formula; symmetry; system; method; atomic volume [Å^3/atom]; lab value
AsCaSn2; #123; -; r2SCAN; 24.9; -
As4O7; P-1; -; r2SCAN; 13.5; -
Ag2TeI4; I4/m; -0.8% biaxial strain in the (100) plane; r²SCAN+D3(BJ)-ATM; 35.3; -
As3B2GaInSb; #8; -; HSE06; 20.1; -
ordered Ba0.5Sr0.5SnN2; #82; -; PET-MAD-S 1.6 (machine-learned potential); 17.7; -
V; #229; [111] axis strained uniaxially by +1.5%; PET-OMAD-S (machine-learned potential); 12.9; unstrained V (Im-3m): volume 13.82 Å³/atom (diffraction)
Pt2S2Se4Ti; #156; -0.5% equibiaxial strain in (0001); r²SCAN+D3(BJ)-ATM; 21.0; -
Ni2TeY2; #187; -2% equibiaxial strain in (0001); PBEsol; 21.0; -
AgAlLaY; #216; -; PBEsol; 25.2; -
Sb3ScSe2Te4; #6; -; HSE06+D3(BJ); 28.3; -
PbSSeSn; #160; -; PBE0-1/3; 26.9; -
InAl2As3; Pmn21; -; PBEsol; 24.5; -
Ag10InSn; #12; -; PET-OMAD-S (machine-learned potential); 17.5; -
HfZr2VN4; P2/m; -; PET-OMat-S (machine-learned potential); 11.3; -
F2InO6ScSe2; #6; -; r2SCAN; 14.7; -
FeO4V; #22; -; PBEsol; 10.6; FeO4V (Cmcm): volume 11.86 Å³/atom (diffraction)
Sn2Si2CGe3; Amm2; -4.5% uniaxial strain along [001]; HSE06; 21.1; -
S2SeZn3; #160; -; HSE06; 21.0; -
I3KLi2; #115; at p = 4 GPa; PBEsol; 28.3; -
TaNbPd2; P4/mmm; -; SevenNet-0 (machine-learned potential); 16.6; -
Hf3Mo; Immm; -; rMS-RPBEl; 20.1; -
10H-CSi; #156; at p = 8 GPa; r²SCAN+D4; 9.9; CSi (P3m1) at ambient pressure: volume 10.34 Å³/atom (diffraction)
ordered MgSi0.5Ge0.5P2; #82; -; B1WC; 21.0; -
CaHgNi4; #216; -; LDA; 13.4; -
ordered BaIn0.5Ga1.5; #8; -; HSE06; 27.7; -
ordered Ge0.2Si0.8C; #119; -; PET-OMAD-S (machine-learned potential); 10.6; -
CdZn2HgSeTe3; Cm; +1% biaxial strain in the (001) plane; PET-OMAD-S+D3(BJ) (machine-learned potential); 28.7; -
full-Heusler AlCo2Mn; -; +0.8% equibiaxial strain in (001); MACE-MPA-0 (machine-learned potential); 11.8; -
MgYIr4; F-43m; -; rVV10; 18.0; -
Pb2Sn2HgS5; Cm; -0.75% biaxial strain in the (010) plane; PBEsol; 24.3; -
CN3Ti2V2; #65; -; optPBE-vdW; 9.4; -
Hf2TiNbGe2; P-4m2; -; PBEsol; 17.5; -